DFT results

[AM05] alpha-SrSi₂, substitutional Ba impurity at the Sr site, 12.5% Ba-doped: calculated electronic gap between occupied and empty levels = 0.000 eV
[TPSS] tetragonal WO₃ (P4/nmm, no. 129), substitutional Nb impurity at the W site, 25% Nb-doped: calculated electronic gap between occupied and empty levels = 0.000 eV
[WC] InGa₂As₃ (Pm, no. 6): calculated electronic gap between occupied and empty levels = 0.038 eV
[GGA-PBE] ordered MoSe₀.₅Te₁.₅ (P3m1, no. 156), substitutional Bi impurity at the Te site (site 6 of 6), sublattice concentration 1/18: calculated electronic gap between occupied and empty levels = 0.000 eV
[HSE03] TiSiC₂ (R3m, no. 160), neutral Ti vacancy, 28-atom supercell: calculated electronic gap between occupied and empty levels = 0.000 eV, M_tot per cell = 2 Bohr magnetons, maximum local spin moment = 0.385 Bohr magnetons
[PBEsol0] Li₂FeCoO₄ (R-3m, no. 166): calculated electronic gap between occupied and empty levels = 4.304 eV, maximum local spin moment = 0.915 Bohr magnetons
[GGA-PBEsol] Co₃GaSnS₂ (R-3m, no. 166), substitutional Al impurity at the Ga site, sublattice concentration 1/4: calculated electronic gap between occupied and empty levels = 0.000 eV
[r2SCAN+D3(BJ)] WMoS₂Se₂ (P3m1, no. 156), neutral O interstitial defect, 36-atom supercell: calculated electronic gap between occupied and empty levels = 0.179 eV, calculated widest DOS gap near the Fermi level EF = 0.208 eV [measured: WMoS2Se2 (alloy, P63/mmc): optical gap = 1.74 eV (nanostructure, UV-Vis absorbance)]